Calculated properties

* Si2Bi2O in I4/mmm, no. 139, under 2 GPa pressure: DFT (PBE) average volume per atom 29.2 Å³/atom
* Al in Fm-3m, no. 225, under 9 GPa pressure: SevenNet-l3i5 (machine-learned potential) average volume per atom 15.0 Å³/atom; vs measured: Al (Fm-3m) at ambient pressure: volume 16.41 Å³/atom (diffraction)
* ordered ZnSe0.5S0.5 in P3m1, no. 156, uniaxial strain ε = -2% along [11-20]: r2SCAN+D3(BJ)-ATM average volume per atom 20.7 Å³/atom
* cubic perovskite SrTiO3, uniaxial strain ε = +2% along [001]: DFT (PBE) average volume per atom 12.4 Å³/atom; vs measured: unstrained SrTiO3 (Pm-3m): volume 11.85 Å³/atom (diffraction)
* In2GaPAs2 in Cm, -2% biaxial strain in the (001) plane: DFT (PBEsol) average volume per atom 24.7 Å³/atom
* Sn5ZnO6 in P4mm: PBE+D3(BJ) average volume per atom 17.3 Å³/atom
* Pd3Ni5Si8 in Cm, no. 8, uniaxial strain ε = +3% along [001]: PET-OMat-S (machine-learned potential) average volume per atom 13.3 Å³/atom
* KAl2Ga in F-43m, no. 216: PET-MAD-S 1.6 (machine-learned potential) average volume per atom 21.8 Å³/atom
* NbMo3Se8 in Pmm2, +1.5% uniaxial strain along [001]: PBE+D3(BJ) average volume per atom 20.1 Å³/atom
* wurtzite GaAs, uniaxial strain ε = -2.25% along [11-20]: DFT-LDA average volume per atom 22.0 Å³/atom; vs measured: unstrained GaAs (F-43m): volume 22.59 Å³/atom (diffraction)
* fcc Cu, uniaxial strain ε = +2% along [111]: GFN1-xTB (tight binding) average volume per atom 14.1 Å³/atom; vs measured: unstrained Cu (Fm-3m): volume 11.81 Å³/atom (diffraction)
* NaCl-type SnAs: r2SCAN meta-GGA average volume per atom 23.7 Å³/atom
* cinnabar-type CdTe in P3121, no. 152: r2SCAN meta-GGA average volume per atom 31.5 Å³/atom; vs measured: CdTe (F-43m): volume 34.01 Å³/atom (diffraction)
* ScGa2B3N6 in Cm, no. 8: PET-MAD-S 1.6 (machine-learned potential) average volume per atom 9.0 Å³/atom
* Li2CdNb2O7 in I4/mmm, no. 139: MACE-MPA-0 (machine-learned potential) average volume per atom 12.3 Å³/atom
* Li2PbNSb in P4/mmm, no. 123: PBE+D3(BJ) average volume per atom 17.4 Å³/atom